Computed values

With r2SCAN+rVV10, we obtain for Mo2Cs3Br9 (P-3m1, no. 164) a ΔHf of -1.35 eV atom⁻¹.
With DFT-PBE, we obtain for NaClO4 (I-4) a ΔHf of -0.53 eV atom⁻¹. Experiment gives NaClO4 (orthorhombic, Cmcm) a formation enthalpy of -377.8 kJ/mol (298 K).
Calculations on SF2 (C2, no. 5) with r2SCAN+D4 yield a ΔHf of -1.09 eV atom⁻¹.
Calculations on CoFeSc (Imma, no. 74) with DFT (r2SCAN) yield a ΔHf of -0.27 eV atom⁻¹.
Calculations on LiZnN (F-43m) with DFT (r2SCAN) yield a ΔHf of -0.39 eV atom⁻¹. Experiment gives it a formation enthalpy of -137 kJ/mol, or -0.475 eV/atom (powder, high-temperature oxide melt drop solution calorimetry).
Calculations on KNa2ZnH5 (I4/mcm) with DFT (r2SCAN) yield a ΔHf of -0.26 eV atom⁻¹.
With DFT (r2SCAN), we obtain for ReUCN (Pnma, no. 62) a ΔHf of -0.65 eV atom⁻¹.
With DFT (r2SCAN), we obtain for CuMgSb (Pnma, no. 62) a ΔHf of -0.25 eV atom⁻¹.
Calculations on Ni2NaGeO6 (Cmcm, no. 63) with r2SCAN+rVV10 yield a ΔHf of -1.44 eV atom⁻¹.
Calculations on TaCrCo2O6 (R3, no. 146) with r2SCAN+U yield a ΔHf of -2.22 eV atom⁻¹.
Calculations on ZnNi3KAs3 (Cmcm, no. 63) (no spin) with r2SCAN+rVV10 yield a ΔHf of -0.29 eV atom⁻¹.
With r2SCAN+rVV10, we obtain for UNI2 (Immm, no. 71) a ΔHf of -1.14 eV atom⁻¹.
With DFT (r2SCAN), we obtain for RhMg8Gd (P4/m, no. 83) a ΔHf of -0.11 eV atom⁻¹.
Calculations on In7Au2Gd (I4/mmm, no. 139) with DFT (r2SCAN) yield a ΔHf of -0.37 eV atom⁻¹.
Calculations on TmS2 (P21/c, no. 14) with DFT (r2SCAN) yield a ΔHf of -1.95 eV atom⁻¹.
With r2SCAN+rVV10, we obtain for Ni2YBr6 (P-31m, no. 162) a ΔHf of -1.18 eV atom⁻¹.